Calculated properties

With r2SCAN+rVV10, we obtain for rubidium lead bromide (Cmcm) a mean energy of the filled bromine 4p states measured from the valence band edge of -1.69 eV. Calculations on SrLaAu2 (Amm2) with r²SCAN yield a La quadrupolar coupling constant C_Q (absolute value) of 14.0 MHz and a highest NQR transition frequency for La of 2.71 MHz. Calculations on ZrTa3C4 (I4/mmm) with r²SCAN yield a maximum ρλ over the transport axes of 10.7 ×10⁻¹⁶ Ω m². With r2SCAN+rVV10, we obtain for C13H10N2O3 (P-1) a m* of holes at 18° from the a-axis of 5.2 mₑ and a hole mass 18° off the (010) normal of 12 mₑ. With r2SCAN+rVV10, we obtain for C34H22N6O14Zn4 (P-1) a splitting of the top two valence bands of 0.00 eV. Calculations on Y20Sn12C (P2/m) with r²SCAN yield a ⟨V_Bader⟩(Y) of 19.3 Å^3, a ⟨V_Bader⟩(Sn) of 42.1 Å^3 and a ⟨V_Bader⟩(C) of 23.2 Å^3. Calculations on FeNi2 (C2/m) with r²SCAN yield a net magnetic moment μ of 1.48 μ_B/atom. Experimentally, FeNi2 (alloy, Fm-3m) has a saturation moment per atom of 1.444 μB (2 K, SQUID). With r²SCAN, we obtain for Zr6GaSb2 (P-62m) a Sb quadrupolar coupling constant C_Q (absolute value) of 43.6 MHz and a highest NQR transition frequency for Sb of 13.1 MHz. With r²SCAN, we obtain for V2RhIr5 (Amm2) an elastic constant C44 of 212 GPa, an elastic constant C55 of 154 GPa and an elastic constant C66 of 159 GPa. Calculations on 119Sn Mössbauer spectroscopy of Hf4SnSb7 (Pm) with r²SCAN yield a Sn isomer shift relative to CaSnO3 or SnO2 of 2.06 mm/s, a QS(Sn) of 2.25 mm/s, a V_zz(Sn) of -27.1 ×10²¹ V/m² and a quadrupole asymmetry parameter for tin of 0.02. With r²SCAN, we obtain for Ca2Rh2GaSn3 (Cm) a Drude plasma frequency of 4.25 eV, a Fermi-surface rms average of v_F of 6.12 ×10⁵ m/s, a figure of merit ρ_0λ of 17.5 ×10⁻¹⁶ Ω m², a minimum plasma frequency of 3.68 eV, a maximum plasma frequency of 5.15 eV and a product of resistivity and electron mean free path along the most favourable axis of 12.6 ×10⁻¹⁶ Ω m². With r2SCAN+rVV10, we obtain for Cs3Sc2Cl9 (R-3c) a Sc quadrupolar coupling constant C_Q (absolute value) of 5.62 MHz and a highest NQR transition frequency for Sc of 1.20 MHz. Calculations on InVF3 (C2/m) with r2SCAN+U+rVV10 yield a valence-band density-of-states effective mass of 9.6 mₑ, a hole effective density of states (Nv) at room temperature of 7.4e+20 cm⁻³ and a VB1–VB2 splitting in the spin channel of the VBM of 0.17 eV. Calculations on Ba2SnTaO6 (I4/m) with r²SCAN yield a ΔH_f of -2.78 eV atom⁻¹. With r2SCAN+U+rVV10, we obtain for WBr2Cl2 (C2/m) a V_zz(Cl) of 10.3 ×10²¹ V/m², a quadrupole asymmetry parameter for chlorine of 0.99, a Cl quadrupolar coupling constant C_Q (absolute value) of 20.3 MHz and a highest NQR transition frequency for Cl of 11.7 MHz. Calculations on CsMnPuF6 (P312) with r2SCAN+U yield a V_zz(Cs) of -3.29 ×10²¹ V/m², a quadrupole asymmetry parameter for cesium of 0.26, a Cs quadrupolar coupling constant C_Q (absolute value) of 0.273 MHz, a highest NQR transition frequency for Cs of 0.058 MHz, a V_zz(Mn) of 0.81 ×10²¹ V/m² and a quadrupole asymmetry parameter for manganese of 0.55. Calculations on Ag3Te2Se4 (C2/m) with r2SCAN+rVV10 yield a V/N of 25.0 Å³/atom. Calculations on Y3Mg2Au3Sn (Amm2) with r²SCAN yield a maximum ρλ over the transport axes of 38.4 ×10⁻¹⁶ Ω m². With r2SCAN+U, we obtain for Tl2U3TaO12 (P-1) a ⟨V_Bader⟩(Tl) of 36.8 Å^3, a ⟨V_Bader⟩(U) of 14.8 Å^3, a ⟨V_Bader⟩(Ta) of 9.0 Å^3 and a ⟨V_Bader⟩(O) of 16.4 Å^3. Calculations on La2Pd4AgSi3 (P-4m2) with r²SCAN yield a σ_abs/V for a small spherical nanoparticle in water at λ = 400–700 nm of 24 μm²/μm³ and a σ_abs/V for a small spherical nanoparticle in water at λ = 700–1350 nm of 7.4 μm²/μm³. Calculations on Cu12GaSi3 (P4/mmm) with r²SCAN yield a shear modulus G of 64.1 GPa, a Young's modulus of 170 GPa, a ν of 0.32, a theoretical density of 8.10 g cm⁻³, a hydrostatic bulk modulus of 160 GPa and an A_U of 0.69. Calculations on Ti2MnRh (P4/mmm) with r²SCAN yield a Ti–Mn nearest-neighbor distance of 2.56 Å and a Ti–Rh nearest-neighbor distance of 2.67 Å. Calculations on ScNiRhGa (F-43m) with r²SCAN yield a ⟨V_Bader⟩(Sc) of 9.5 Å^3, a ⟨V_Bader⟩(Ni) of 14.4 Å^3, a ⟨V_Bader⟩(Rh) of 19.4 Å^3 and a ⟨V_Bader⟩(Ga) of 13.8 Å^3. Calculations on K2Tl2IrO6 (C2/m) with r²SCAN yield a Drude plasma frequency of 1.33 eV, a Fermi-surface rms average of v_F of 1.98 ×10⁵ m/s, a figure of merit ρ_0λ of 68.0 ×10⁻¹⁶ Ω m², a minimum plasma frequency of 0.20 eV, a maximum plasma frequency of 1.72 eV and a product of resistivity and electron mean free path along the most favourable axis of 39.1 ×10⁻¹⁶ Ω m².